Simulation summary

Crystal & Space group & System & Theory & Result & measured \\
\hline
orthorhombic gadolinium manganite & - & - & r2SCAN+U+rVV10 & net spin moment 0.60 μ_B/atom & - \\
Fe2CoB2 & P4/mbm & (301) surface & r²SCAN & surface energy σ 2.83 J/m² & - \\
ZrVGe & I4/mmm & (112) face & GGA-PBEsol & surface energy σ 2.10 J/m² & - \\
distrontium iridium tetroxide & I4$_1$/acd & - & r²SCAN & particle elongation (Gibbs–Wulff construction) 1; equilibrium morphology flatness 1.37; area fraction of the dominant facet family in the Wulff shape 42 %; average surface energy γ$_{avg}$ of the Wulff particle 0.906 J/m²; 5 nm particle formation energy -2.083 eV/atom; sphericity of the Wulff shape 0.87 & - \\
MgAlON & R3m & - & HSE & calculated energy band gap 4.52 eV & - \\
PrPdCd & P$\bar{6}$2m & - & r²SCAN & atomic volume 23.3 Å³/atom & volume 22.76 Å³/atom (diffraction) \\
Y$_3$Ni$_6$Sn$_5$ & Immm & - & r²SCAN & density 7.90 g/cc; signed distance to the hull of all other phases (positive above) 17 meV per atom; cohesion energy 4.56 eV/atom; total DOS at the Fermi energy 0.79 per eV per atom & - \\
CuZn$_2$AlSe$_4$ & I$\bar{4}$2m & interstitial Cl (Cl$_{i}$) & the study of a defect (r2SCAN, against HSE06's band edges) & energy of formation of the defect with the Fermi energy at the gap centre, in the growth limit that favours it 3.09 eV; midgap interstitial formation energy E$_{form}$ relative to the elemental phase 1.56 eV & - \\
YMn4Al8 & I4/mmm & - & r²SCAN & ΔE$_f$ -0.37 eV/atom & - \\
HgAs$_2$ & C2/m & - & r2SCAN+D4 & shear modulus of elasticity 18 GPa; Young's modulus (Y) 47 GPa & - \\
hexagonal antiperovskite Ba$_3$SbN & - & - & r2SCAN+rVV10 & density 5.59 g/cc; signed distance to the hull of all other phases (positive above) -138 meV per atom; cohesion energy 3.99 eV/atom & - \\
InAlN2 & Pna21 & Cu on In's site & the study of a defect (r2SCAN, against HSE06's band edges) & energy of formation of the defect with the Fermi energy at the gap centre, in the growth limit that favours it 3.65 eV; defect formation energy E$_f$ (most stable site, E$_F$ at mid-gap, growth conditions favoring the defect) 3.65 eV & - \\
Ca$_2$Pd$_2$In & C2/c & - & r2SCAN+rVV10 & ΔE$_f$ -0.75 eV/atom & - \\
Ca2GeO4 & Fd-3m & - & QSGW with the vertex & quasiparticle band gap from QSGW including vertex corrections 6.34 eV; E$_g$^dir (QSGW + vertex) 6.34 eV & - \\
PtICl & P$\bar{1}$ & - & r2SCAN+rVV10 & net spin moment 0.00 μ_B/atom & - \\
MgRuSb & F-43m & - & r2SCAN+rVV10 & ΔE$_f$ -0.14 eV/atom & - \\
Ta$_5$VC$_6$ & C2/m & - & r2SCAN+rVV10 & shear modulus of elasticity 228 GPa; Young's modulus (Y) 553 GPa & - \\
YGaO$_3$ & R$\bar{3}$ & - & HSE & calculated smallest direct gap 6.06 eV; calculated E$_{gap}$ with SO coupling 5.74 eV & - \\
GdAuZn$_2$ & Cmcm & - & GGA-PBEsol & ΔE$_f$ -0.55 eV/atom & - \\
pyrochlore lanthanum hafnate & - & - & HSE & calculated smallest direct gap 6.00 eV; calculated E$_{gap}$ with SO coupling 5.91 eV & La2Hf2O7 (Fd-3m): band gap 5.6 eV (film, photoconductivity) \\
Hf$_2$AlN MAX phase & - & dilute O solute & r²SCAN & enthalpy of solution of O substituting for N -4.25 eV; enthalpy of solution of O substituting for N at the solubility limit 1.24 eV; change in supercell volume on replacing one nitrogen atom with oxygen -1.5 Å3 & - \\
CaTlBi$_2$ & P4/mmm & (221) face & r2SCAN+rVV10 & surface energy σ 0.54 J/m² & - \\
CaPt & R$\bar{3}$m & - & r2SCAN+rVV10 & atomic volume 28.8 Å³/atom & - \\
ordered CdSe$_{0.8}$S$_{0.2}$ & P3m1 & Sb substituting for S (Sb$_{S}$) & r2SCAN+rVV10, against HSE06's band edges & acceptor CTL w.r.t. VBM 0.82 eV; depth of the defect's deepest level from the nearer band edge 0.75 eV; photon energy ħω_max at the maximum of the defect emission band 0.43 eV; classical capture barrier height in the configuration coordinate diagram 0.15 eV & - \\